First-principles data

## Zr2HgH2 (I4/mmm)
r2SCAN+rVV10 results
formation energy: -0.49 eV/atom

## Mg10Pd9Au2 (I4/mmm)
r2SCAN meta-GGA results
formation energy: -0.68 eV/atom

## ZrIr5AuAl3 (P4/mmm)
r2SCAN meta-GGA results
formation energy: -0.88 eV/atom

## LuBi(PO4)2 (I-4m2)
r2SCAN meta-GGA results
formation energy: -2.64 eV/atom

## YOCl (R-3m)
r2SCAN+D4 results
formation energy: -3.50 eV/atom
experiment: YOCl (P4/nmm): formation enthalpy -1020 kJ/mol (powder, 298 K, oxide melt drop solution calorimetry)

## Pd8AuBi (P4/m)
r2SCAN+rVV10 results
formation energy: -0.15 eV/atom

## Rh3TeS (P4mm)
r2SCAN meta-GGA results
formation energy: -0.36 eV/atom

## GdPdTl (P-62m)
r2SCAN meta-GGA results
formation energy: -0.69 eV/atom

## BaSrSi2 (Pmmn)
GGA-PBE results
formation energy: -0.46 eV/atom

## GaAlS3 (Cmc21)
HSE06+D3 results
formation energy: -1.04 eV/atom

## HfZrO4 (P-4m2)
r2SCAN meta-GGA results
formation energy: -3.73 eV/atom

## NaMgSbO4 (Pc)
r2SCAN meta-GGA results
formation energy: -2.07 eV/atom

## ZrNBr (R-3m)
HSE06+D3 results
formation energy: -1.86 eV/atom

## CdAl2PoTe3 (P3m1)
HSE06+D3 results
formation energy: -0.34 eV/atom

## Ba(BrO3)2·H2O (C2/c)
r2SCAN meta-GGA results
formation energy: -0.83 eV/atom
experiment: formation enthalpy -252.1 kcal/mol for Ba(BrO3)2(H2O) (298 K)

## K3Bi4Te8 (R-3m)
r2SCAN meta-GGA results
formation energy: -0.58 eV/atom

## Ir2BeB2 (I4/mmm)
GGA-PBE results
formation energy: -0.43 eV/atom

## NaLu2Os (Fm-3m)
r2SCAN+rVV10 results
formation energy: 0.01 eV/atom

## SrAgBi (P63/mmc)
r2SCAN+rVV10 results
formation energy: -0.71 eV/atom

## CsBO2 (C2)
r2SCAN+rVV10 results
formation energy: -2.37 eV/atom
experiment: CsBO2 (cubic): formation enthalpy -976.8 kJ/mol, or -2.531 eV/atom (298 K)

## BaZnO2 (P3121)
r2SCAN+rVV10 results
formation energy: -2.31 eV/atom

## Li5NpO6 (C2/m)
r2SCAN+rVV10 results
formation energy: -2.48 eV/atom

## ThPa9 (P4/nmm)
GGA-PBEsol results
formation energy: 0.04 eV/atom

## TiPd (P4/mmm), no spin
r2SCAN+rVV10 results
formation energy: -0.52 eV/atom